According to rVV10, TaSiC₂ (R3m, rhombohedral) (-1.6% uniaxial deformation along [11̄00]) has a density of states within about 0.2 eV of the Fermi level of 0.394 states/eV per atom and a mean Fermi velocity of 3.599 10⁵ m/s.
According to DFT (PBEsol), SrCaAlTaO6 (F-43m) has a volume of 11.5 Å³/atom.
According to rev-vdW-DF2, a sheet of CdSiS3 (remark: doubtful) has a work function of 5.17 eV.
At the r2SCAN+rVV10 level, Hg₅Se₄Te (I4̄m2, tetragonal) shows a formation energy of -0.20 eV/atom.
According to AM05+U, tetragonal SrTiO3 (I4/mcm) has an electron effective mass of 0.65 m_e. Experiment gives it an electron mass of 1.5 m_e (single crystal, quantum oscillations).
At the DFT (PBE) level, Ge₃SiO₈ (Cmmm, orthorhombic) ((001) plane strained biaxially by +1%) shows an electron effective mass of 0.25 m_e.
At the DFT (PBEsol) level, layered perovskite Sr₂MoO₄ (constrained to the Sr₂SnO₄ lattice) shows a mean distance to the nearest neighbour of 2.147 Å and a mean distance from the Mo site to its 6 nearest neighbours of 2.034 Å.
According to r2SCANh, BaAl2ZrO6 (R32) has a calculated smallest direct gap of 4.393 eV.
According to SevenNet-0 (machine-learned potential), Co3RuSiGe (Pm) has a lowest optical phonon at the zone centre (negative if imaginary) of 64.25 cm⁻¹.
According to PET-OMat-S (machine-learned potential), CoNiGeSi (P2₁, monoclinic) has a volume of 11.9 Å³/atom.
At the DFT (PBEsol) level, Pt₃NiGeSi₃ (Pm, monoclinic) (+2% uniaxial deformation along [100]) shows a calculated band gap of 0.00 eV.
At the DFT (PBE) level, Ba₂Mn₂Sb₂O (P6₃/mmc, hexagonal) (-0.5% uniaxial deformation along [0001]) shows a lattice constant a of 4.748 Å, a lattice constant c of 20.01 Å, a density of 5.476 g/cm³, a mean distance to the nearest neighbour of 2.571 Å, a shortest distance from O to its first shell of neighbours of 2.009 Å and a longest distance from O to its first shell of neighbours of 2.009 Å. In the lab, unstrained Ba2Mn2Sb2O (P63/mmc) shows a = 4.703, c = 19.94 Å (295 K, powder X-ray diffraction).
At the MACE-MPA-0 (machine-learned potential) level, the tantalum niobium nitride TaNbN₂ (P3̄m1, trigonal) (remark: without LO-TO splitting) shows a highest zone-center phonon of 627 cm-1.
According to DFT (LDA), NbPtS4 (P-3m1) has a volume of 17.8 Å³/atom.
According to DFT (PBEsol), the niobium molybdenum nitride NbMoN₂ (P3̄m1, trigonal) (+3% (0001) biaxial strain, out-of-plane dimension fixed) has a mean distance to the nearest neighbour of 2.202 Å, a shortest distance from Mo to its first shell of neighbours of 2.185 Å and a longest distance from Mo to its first shell of neighbours of 2.201 Å.
According to PET-OMat-S (machine-learned potential), InGa₄P₂Sb₃ (R3m, rhombohedral) ((0001) plane strained biaxially by -0.75%) has a volume of 27.1 Å³/atom.
At the PBE+D3(BJ) level, the aluminum chloride AlCl₃ (C2/m, monoclinic) (+0.5% uniaxial deformation along [010]) shows a volume of 22.4 Å³/atom. Experiment gives unstrained AlCl3 (C2/m) a volume of 22.09 Å³/atom (diffraction).
At the DFT (PBEsol) level, intermetallic TiMoCo₆ (P6̄m2, hexagonal) ((0001) plane strained biaxially by -2.4%) shows a density of states within about 0.2 eV of the Fermi level of 0.891 states/eV per atom, an energy relative to the unstrained cell of 23.83 meV/atom and a mean in-plane stress, positive in tension of -15.39 GPa.
At the PBE+D3(BJ) level, VSbCl (P3m1, trigonal) (remark: not the ground state) shows a density of 5.623 g/cm³, a mean distance to the nearest neighbour of 2.510 Å, a lattice constant a of 3.199 Å, a lattice constant c of 6.937 Å and a mean distance from the V site to its 3 nearest neighbours of 2.367 Å.
According to DFT (LDA), BiVS₂Se₂ (P3m1, trigonal) (remark: doubtful: it includes the strain energy of another functional's geometry) has a formation energy of -0.30 eV/atom.
At the PBE0@PBE level, SiO₂ (Ima2, orthorhombic) ((001) plane strained biaxially by +1.5%) shows a calculated band gap of 8.13 eV. In experiments on unstrained SiO2 (phase not stated), the band gap is 8.8 eV.
According to DFT (r2SCAN), the tin titanium telluride SnTi₃Te₈ (P4̄, tetragonal) (remark: doubtful: it includes the strain energy of another functional's geometry) has a formation energy of -0.44 eV/atom.
According to SCAN, hexagonal GaP has an elastic constant C33 of 201.7 GPa, an elastic constant C44 of 45.43 GPa, a Poisson's ratio (Hill average) of 0.249, a Vickers hardness (empirical estimate) of 8.351 GPa, a longitudinal speed of sound in a polycrystal of 6.373 km/s and a transverse speed of sound in a polycrystal of 3.684 km/s. Measurements on GaP (F-43m) find a Poisson's ratio of 0.305 (298 K), a Knoop hardness of 9.45 GPa (25 g load, varies by ±1550 MPa with indenter orientation), a longitudinal speed of sound of 6.3 km/s and a transverse speed of sound of 3.75 km/s.
According to DFT (PBEsol), In₂Ga₅As₂Sb₅ (Cm, monoclinic) ((100) plane strained biaxially by +0.5%) has a longest distance from Ga to its first shell of neighbours of 2.676 Å and a strain normal to the (100) plane of -0.327 %.
According to PET-OMat-S (machine-learned potential), the magnesium zinc oxide Mg₃ZnO₄ (P4̄3m, cubic) ((001) plane strained biaxially by -0.5%) has an energy relative to the unstrained cell of 0.214 meV/atom and a mean in-plane stress, positive in tension of -0.586 GPa.
At the DFT (PBE) level, MgZnAl4O8 (F-43m) shows an electron effective mass of 0.35 m_e.
According to DFT (PBEsol), the scandium gallium nitride ScGaN₂ (P3m1, trigonal) (remark: without LO-TO splitting) has a highest zone-center phonon of 618 cm-1.
According to rev-vdW-DF2, GaGe₂BiSe₅ (P3m1, trigonal) has a volume of 24.4 Å³/atom.
According to PBE0@PBE, Ca₂F₃Cl (R3m, rhombohedral) (under 2 GPa) has a calculated band gap of 8.33 eV.
At the DFT (LDA) level, LiFePO₄ (Fdd2, orthorhombic) (↑↓↑↓ spin stacking of (001) planes) shows a largest spin moment on one atom of 3.417 μB. Measurements on LiFePO4 (olivine, orthorhombic, Pnma) find an ordered moment of 4.09 μB (for Fe, quoted from earlier work).
According to DFT (PBE), CoPt2NiSi2 (R-3m) has a magnetic moment of 0.30 μB/atom.
At the TPSS level, the strontium hafnium tin oxide Sr₃Hf₂SnO₉ (P4/mmm, tetragonal) shows a hole mass (harmonic mean over directions) of 1.322 m_e.